Computed values

Task: estimate the Boltzmann equation in r2SCAN result for EuB2S4 in P2_1/c (remark: without scattering by spins).
Answer: κL,max/κL,min at 300 K (r2SCAN, BTE) 2.01, minimum principal component of κph(300 K) from the BTE at the r²SCAN level 1.46 W/(m K) and average κL (r2SCAN, 300 K) 2.15 W/(m K)

Task: estimate the Boltzmann equation in r2SCAN+rVV10 result for ordered Mg0.8Cd0.2Te in P3m1.
Answer: κL,max/κL,min at 300 K (r2SCAN, BTE) 1.68, minimum principal component of κph(300 K) from the BTE at the r²SCAN level 3.95 W/(m K), mean relative phonon linewidth at 300 K (dispersion-corrected r2SCAN) 1.2 % and average lattice thermal conductivity at 300 K from the Boltzmann transport equation with r2SCAN 5.74 W/(m K)

Task: estimate the Boltzmann equation in r2SCAN+rVV10 result for zinc-blende MgSe.
Answer: κL,max/κL,min at 300 K (r2SCAN, BTE) 1.00, minimum principal component of κph(300 K) from the BTE at the r²SCAN level 25.40 W/(m K), mean relative phonon linewidth at 300 K (dispersion-corrected r2SCAN) 0.7 % and average lattice thermal conductivity at 300 K from the Boltzmann transport equation with r2SCAN 25.40 W/(m K)

Q: What does Boltzmann equation in r2SCAN give for ZrGeO4 in I4_1/a?
A: The κL,max/κL,min at 300 K (r2SCAN, BTE) is 1.59, the minimum principal component of κph(300 K) from the BTE at the r²SCAN level is 9.52 W/(m K), the mode-averaged phonon linewidth normalized by frequency at 300 K with the r2SCAN meta-GGA is 1.1 % and the average lattice thermal conductivity at 300 K from the Boltzmann transport equation with r2SCAN is 13.27 W/(m K).

Q: What does Boltzmann equation in r2SCAN give for Cd4BeS5 in I-4?
A: The κL,max/κL,min at 300 K (r2SCAN, BTE) is 1.23, the minimum principal component of κph(300 K) from the BTE at the r²SCAN level is 5.11 W/(m K), the mode-averaged phonon linewidth normalized by frequency at 300 K with the r2SCAN meta-GGA is 1.2 % and the average lattice thermal conductivity at 300 K from the Boltzmann transport equation with r2SCAN is 5.90 W/(m K).

Q: What does Boltzmann equation in r2SCAN give for Ca6Al2O in C2/m (remark: without scattering by electrons or spins; metallic, and in good metals electrons carry most of the heat; the lattice part leaves out scattering by electrons, so may be too high)?
A: The κL,max/κL,min at 300 K (r2SCAN, BTE) is 1.36, the minimum principal component of κph(300 K) from the BTE at the r²SCAN level is 1.57 W/(m K) and the average κL (r2SCAN, 300 K) is 1.78 W/(m K).

Q: What does Boltzmann equation in r2SCAN+rVV10 give for chalcopyrite CdSnAs2 (remark: without scattering by electrons)?
A: The κL,max/κL,min at 300 K (r2SCAN, BTE) is 1.00, the minimum principal component of κph(300 K) from the BTE at the r²SCAN level is 7.96 W/(m K) and the average lattice thermal conductivity at 300 K (r2SCAN+rVV10) is 8 W/(m K).
Experimentally, CdSnAs2 (I-42d) has a thermal conductivity of 4 W/(m K) (298 K).

Task: estimate the Boltzmann equation in r2SCAN result for BeCdGe2As4 in I-4.
Answer: κL,max/κL,min at 300 K (r2SCAN, BTE) 1.25, minimum principal component of κph(300 K) from the BTE at the r²SCAN level 12.10 W/(m K), mode-averaged phonon linewidth normalized by frequency at 300 K with the r2SCAN meta-GGA 0.6 % and average lattice thermal conductivity at 300 K from the Boltzmann transport equation with r2SCAN 14.16 W/(m K)

Task: estimate the Boltzmann equation in r2SCAN+rVV10 result for MnAs2S4 in C2/m (remark: without scattering by spins).
Answer: κL,max/κL,min at 300 K (r2SCAN, BTE) 5.74, minimum principal component of κph(300 K) from the BTE at the r²SCAN level 0.70 W/(m K) and average lattice thermal conductivity at 300 K (r2SCAN+rVV10) 2.15 W/(m K)

Q: What does Boltzmann equation in r2SCAN give for PbCu2FeSe4 in I-42m (remark: without scattering by electrons or spins; metallic, and in good metals electrons carry most of the heat; the lattice part leaves out scattering by electrons, so may be too high)?
A: The κL,max/κL,min at 300 K (r2SCAN, BTE) is 1.33, the minimum principal component of κph(300 K) from the BTE at the r²SCAN level is 2.19 W/(m K) and the average lattice thermal conductivity at 300 K from the Boltzmann transport equation with r2SCAN is 2.67 W/(m K).

Task: estimate the Boltzmann equation in r2SCAN result for Pb3SnO8 in Immm (remark: without scattering by electrons).
Answer: κL,max/κL,min at 300 K (r2SCAN, BTE) 1.36, minimum principal component of κph(300 K) from the BTE at the r²SCAN level 11.38 W/(m K) and average κL (r2SCAN, 300 K) 13.2 W/(m K)

Task: estimate the Boltzmann equation in r2SCAN result for calcite-type ScBO3 in R-3c.
Answer: κL,max/κL,min at 300 K (r2SCAN, BTE) 1.07, minimum principal component of κph(300 K) from the BTE at the r²SCAN level 17.16 W/(m K), mode-averaged phonon linewidth normalized by frequency at 300 K with the r2SCAN meta-GGA 1.1 % and average lattice thermal conductivity at 300 K from the Boltzmann transport equation with r2SCAN 17.94 W/(m K)
Measurements on it find a thermal conductivity of 23 W/(m K) (along c, 300 K, absolute steady-state longitudinal heat flow).

Task: estimate the Boltzmann equation in r2SCAN result for Ca6ZrS8 in Fm-3m.
Answer: κL,max/κL,min at 300 K (r2SCAN, BTE) 1.00, minimum principal component of κph(300 K) from the BTE at the r²SCAN level 5.92 W/(m K), mode-averaged phonon linewidth normalized by frequency at 300 K with the r2SCAN meta-GGA 1.0 % and average lattice thermal conductivity at 300 K from the Boltzmann transport equation with r2SCAN 5.92 W/(m K)

Task: estimate the Boltzmann equation in r2SCAN+rVV10 result for Sn2Te3 in R-3m (remark: without scattering by electrons; metallic, and in good metals electrons carry most of the heat; the lattice part leaves out scattering by electrons, so may be too high).
Answer: κL,max/κL,min at 300 K (r2SCAN, BTE) 2.97, minimum principal component of κph(300 K) from the BTE at the r²SCAN level 0.77 W/(m K) and average lattice thermal conductivity at 300 K (r2SCAN+rVV10) 1.8 W/(m K)

Task: estimate the Boltzmann equation in r2SCAN+rVV10 result for Ga5As3Te3 in Pmm2 (remark: without scattering by electrons).
Answer: κL,max/κL,min at 300 K (r2SCAN, BTE) 2.33, minimum principal component of κph(300 K) from the BTE at the r²SCAN level 4.52 W/(m K) and average lattice thermal conductivity at 300 K (r2SCAN+rVV10) 6.71 W/(m K)

Q: What does Boltzmann equation in r2SCAN+rVV10 give for HfAsTe in Immm (remark: without scattering by electrons; metallic, and in good metals electrons carry most of the heat; the lattice part leaves out scattering by electrons, so may be too high)?
A: The κL,max/κL,min at 300 K (r2SCAN, BTE) is 1.41, the minimum principal component of κph(300 K) from the BTE at the r²SCAN level is 10.83 W/(m K) and the average lattice thermal conductivity at 300 K (r2SCAN+rVV10) is 13.55 W/(m K).